DFT results

PBEsol predicts that Cd2 S2 Te1 Zn1 [P3m1, no. 156] has a ΔH_f of -0.50 eV atom⁻¹.
r2SCAN predicts that Ni3AuIn4 [Im-3m] has an average DOS within approximately ±0.2 eV of the Fermi level of 0.361 states/eV per atom.
MACE-MPA-0 (machine-learned potential) gives MgPb2SnSe2S2 [P2/m] a Debye temperature from elastic constants of 207.8 K.
HSE06 predicts that ordered Sn0.5Ge0.5Te [Pm, no. 6] has a cell volume per atom of 30.6 Å3/atom.
PBEsol predicts that Au4 Ge3 Sc4 Sn1 [P-43m, no. 215] has a ΔH_f of -0.76 eV atom⁻¹.
Experiment gives unstrained Ba2V3O9 (P21) a volume of 14.70 Å³/atom (diffraction). HSE06 predicts that Ba2V3O9 [P21] (+0.75% uniaxial strain along [001]) has a cell volume per atom of 15.2 Å3/atom.
HSE06 predicts that Cd5Hg2S6Se [Imm2] (+2% uniaxial strain along [100]) has an a-axis lattice constant of 4.280 angstrom, a b-axis length of 4.201 angstrom, a lattice constant c of 40.87 angstrom, a density ρ of 5.580 g/cm^3, an average nearest-neighbor distance ⟨d_NN⟩ of 2.566 angstrom and a shortest Se nearest-neighbour distance of 2.643 angstrom.
PET-OMat-S (machine-learned potential) predicts that L12 PtPd3 (-3% biaxial strain in the (001) plane) (remark: without LO-TO splitting) has a highest phonon wavenumber at q = 0 (without LO–TO splitting) of 222 cm-1.
In experiments on unstrained Si3N4 (amorphous), the static permittivity is 7.5. PBEsol predicts that gamma-silicon nitride [Fd-3m, no. 227] (+1.8% shear strain between [001] and [110]) has a static dielectric constant ε_0 of 12.6.
LDA predicts that Cs2 Pb2 Se4 Sr1 [C2/m, no. 12] (-1.5% biaxial strain in the (001) plane, other dimensions held) has an energy relative to the unstrained structure of 3.142 meV atom⁻¹ and a mean in-plane normal stress in the tension-positive convention of -1.046 GPa.
PBEsol gives Ge1 Hf1 O3 [R3m, no. 160] (remark: without LO-TO splitting) a highest phonon wavenumber at q = 0 (without LO–TO splitting) of 652 cm-1.
r2SCAN predicts that Co3 Ni1 Rh2 [C2/m, no. 12] (+1% uniaxial strain along [001]) has a lowest optical phonon frequency at Γ (imaginary shown as negative) of 117.6 cm-1.